At the HSE06+D3(BJ) level, Pt₂SnS₂Se₄ (P3m1, no. 156) (+0.75% uniaxial strain parallel to [0001]) shows a V/N of 20 A^3/atom.
According to r2SCAN+rVV10, PbSnPd₆Mg₄ (C2/m, no. 12) has a V/N of 17 A^3/atom.
When CS14 (R-3m) at ambient pressure is measured, the volume is 25.30 Å³/atom (diffraction). According to PET-MAD-S 1.6+D3(BJ) (machine-learned potential), CS₁₄ (R3̄m, no. 166) (at a pressure of 1.5 GPa) has a V/N of 23 A^3/atom.
At the PET-OMat-S (machine-learned potential) level, In₂Ca (P6₃/mmc, no. 194) ((112̄0) in-plane biaxial strain of +3%) shows a V/N of 29 A^3/atom.